crystal; symmetry; case; method; result; experiment
S12A7; I-4, No. 82; -; hybrid DFT (HSE06); calculated bandgap energy 2.9 eV; -
Tb7Cu3Te12; P31m, No. 157; (11-22) surface plane; DFT (r2SCAN); surface energy per unit area 0.4 J/m²; -
columbite calcium metaniobate; -; -; r2SCAN's bands fitted to HSE06's (with spin-orbit coupling); HSE06+SOC band gap of the bands used 5.33 eV; -
Zn2PN3; Cmc21, No. 36; -; DD-r2SCANH with spin-orbit coupling; calculated bandgap energy 4.8 eV; band gap 3.8 eV (powder, 295 K, diffuse reflectance)
Mg2HgF6; P-31m; -; DFT (r2SCAN); "ρ 5.28 g cm⁻³; E_compound − E_competing phases 35 meV atom⁻¹; energy of cohesion 4.08 eV per atom"; -
BiAl2S4; P4/nnc; -; DD-RSH-CAM with spin-orbit coupling; calculated smallest vertical gap relative to the band gap E_g, both from DD-RSH-CAM 0.09 eV; -
Lu2Se; P63/mmc, No. 194; (10-10) surface plane; r2SCAN+rVV10; surface energy per unit area 1.1 J/m²; -
bixbyite scandium oxide; -; -; HSE06, on the structure from r2SCAN0, of the electrons alone, at long wavelengths; "refractive index n (HSE06) 1.982; birefringence Δn calculated with HSE06 0.000"; refractive index 1.9943 (single crystal, at 589.3 nm, small-prism refractometry)